Crystal; Space group; System; Method; Result; experiment
RbLuSb2O7; Imma; -; DFT (r2SCAN); magnetic moment 0.00 μB/atom; -
MnO; Pca21; -; r²SCAN+U; formation energy -1.94 eV/atom; MnO (Fm-3m): formation enthalpy = -385 kJ/mol, or -1.995 eV/atom (298 K)
LiNbFeGa; F-43m; -; DFT (r2SCAN); volume 13.3 Å³/atom; -
In2SiO3; P1, no. 1; spin polarisation off; DFT (r2SCAN); volume 17.0 Å³/atom; -
LuFeCo; Imma, no. 74; -; DFT (r2SCAN); "largest atomic moment 2.66 μB; magnetisation 0.82 T; size of the spin polarisation at Fermi level 34 %; lead of parallel spins over the best other order 136 meV per magnetic atom"; -
BaPt5In2; I4/mmm; -; DFT (r2SCAN); magnetic moment 0.00 μB/atom; -
Mg2Ti2Se5; P-3, no. 147; -; r²SCAN+rVV10; formation energy -1.35 eV/atom; -
Th2Se3; P42/nmc; (001) surface; DFT (r2SCAN); work function 3.50 eV; -
Ba3IrO5; C2/c, no. 15; -; DFT (r2SCAN); formation energy -2.29 eV/atom; -
WMo6Re2C9; P-6m2, no. 187; -; DFT (r2SCAN); bulk modulus 383 GPa; -
NaV4O8; I-4, no. 82; -; r²SCAN+U; "largest atomic moment 1.39 μB; magnetisation 0.41 T; lead of parallel spins over the best other order 5 meV per magnetic atom"; -
Y2MnBBi; Cmce; -; r²SCAN+rVV10; "density 7.09 g/cm³; energy above competing phases 147 meV/atom; cohesive energy 4.75 eV/atom; states at Fermi level 0.36 per eV per atom"; -
NbZnAlSi; P4/nmm, no. 129; -; DFT (r2SCAN); formation energy -0.32 eV/atom; -
SrCu3SbO5; Pmmm, no. 47; -; DFT (r2SCAN); formation energy -1.32 eV/atom; -
Mg3SbP; R3c, no. 161; -; r²SCAN+rVV10; "density 3.23 g/cm³; cohesive energy 2.96 eV/atom"; -
LiMn4O8; Cm, no. 8; -; derived from the RPA on the spins' coupling (on r²SCAN+U's orbitals); lead of the best antiparallel order over parallel spins by the RPA 23 meV per magnetic atom; -